Computed values

[DFT (PBEsol)] rhombohedral AlInO3 (11-20) (space group R3m), 6.5 Å film: surface energy σ = 1.36 J m⁻²
[MACE-MPA-0 (machine-learned potential)] monoclinic Ni8Nb3 (space group C2/m): mean atomic volume = 12.8 A^3/atom
[DFT (r2SCAN)] wurtzite aluminium arsenide (10-10) (space group P6_3mc), 7.0 Å film: ionization potential = 5.66 eV [lab value: AlAs (F-43m): ionisation energy 6 eV]
[DFT (PBEsol)] trigonal SnRbCsF6 (11-20) (space group P3m1), 6.2 Å film: electron affinity (EA) = 2.42 eV
[HSE06@PBE] BiSbSeTe2 (space group Pm), sheet, 2 layers: calculated band gap = 0.67 eV
[rev-vdW-DF2] fluorite-type Al2Cu (space group Fm-3m), (110) surface, 10.1 Å film (remark: doubtful: it includes the strain energy of another functional's geometry): surface energy σ = 1.42 J m⁻²
[DFT (PBEsol)] orthorhombic MoW2Si6 (space group C222), neutral molybdenum-on-silicon antisite defect (next to 3 Mo, 5 Si and 2 W), 36-atom cell, from the pure elements: E_f = 2.86 eV
[DFT (PBE)] RhCo (space group P-6m2), (11-20) surface, 5.2 Å film: DOS within ~0.2 eV of E_F = 1.310 states/eV per atom, spin polarization P close to the Fermi level = -50.30 %, maximum spin magnetic moment on a single atom = 2.089 Bohr magnetons
[DFT (r2SCAN)] zinc-blende SiGe (110), 7.9 Å film, hydrogen-capped: electron affinity (EA) = 3.26 eV
[DFT (PBE)] zinc-blende gallium(III) antimonide (110) (space group F-43m), 8.8 Å film: avg. NN distance r_NN = 2.677 Å, film thickness (nucleus to nucleus) = 7.170 Å, minimum interatomic distance = 2.665 Å
[PET-OMAD-S (machine-learned potential)] BaGa3Au2 (space group P-3m1): formation energy from the elements = -0.45 eV/atom
[DFT (PBE)] marcasite-type iron diphosphide (010), 14.1 Å film (remark: doubtful: the gap is so narrow that the bands may be crossed or inverted): calculated band gap = 0.08 eV [lab value: bulk FeP2 (Pnnm): band gap 0.37 eV]
[DFT (r2SCAN)] orthorhombic Al2Rb2As2O7 (space group Imm2): CBM effective mass = 1.13 m_0
[DFT (r2SCAN)] SrSc2HfGe2 (space group I4mm), neutral Sc-on-Sr antisite, 30-atom cell, from the pure elements (remark: doubtful: it includes the strain energy of another functional's geometry): E_f = -0.49 eV
[DFT (PBEsol)] marcasite iron ditelluride (010), 15.4 Å film (remark: doubtful): DOS within ~0.2 eV of E_F = 0.651 states/eV per atom
[PET-OMat-S (machine-learned potential)] rhombohedral CrCuAsBr (space group R3m) (remark: without LO-TO splitting): highest optical phonon frequency at Γ = 277 cm^-1
[DFT (PBEsol)] rhombohedral Pb2STe (space group R-3m), bismuth on the tellurium site, 1 in 7: unit cell dimension a = 4.359 Å, lattice parameter c = 21.36 Å, average bond length at the dopant site (6 nearest neighbors) = 3.188 Å, atomic volume change ΔΩ/Ω_0 = -0.087 %
[DFT (PBEsol)] orthorhombic TiHfSi4 (space group F222), molybdenum on the hafnium site, 1 in 6: unit cell dimension a = 4.853 Å, b-axis lattice constant = 8.329 Å, lattice parameter c = 8.650 Å, average bond length at the dopant site (10 nearest neighbors) = 2.669 Å, atomic volume change ΔΩ/Ω_0 = -1.635 %
[PBE+D3(BJ)] tetragonal bismuth oxyselenide (space group I4/mmm), arsenic on the selenium site, 1 in 5: calculated gap between the highest occupied and lowest unoccupied levels = 0.000 eV
[DFT (PBEsol)] rhombohedral CrAsBr (space group R3m): C12 = 24.89 GPa, C13 = 22.02 GPa, C33 = 86.21 GPa, C44 = 19.41 GPa
[PET-OMAD-S (machine-learned potential)] rhombohedral SnPbSeTe (space group R3m): formation energy from the elements = -0.40 eV/atom
[HSE06@PBE] rock-salt rubidium hydride (110) (space group Fm-3m), 12.6 Å film: calculated band gap = 3.13 eV [lab value: bulk RbH (Fm-3m): optical gap 4.91 eV (at an unstated temperature, by optical transmission)]
[DFT (r2SCAN)] ZrNCl (space group R-3m), sheet, 2 layers: CBM effective mass = 0.54 m_0
[DFT-LDA] monoclinic Sn2Si3Ge5 (space group Cm), bismuth on the silicon site (site 3 of 3), 1 in 9: calculated gap between the highest occupied and lowest unoccupied levels = 0.000 eV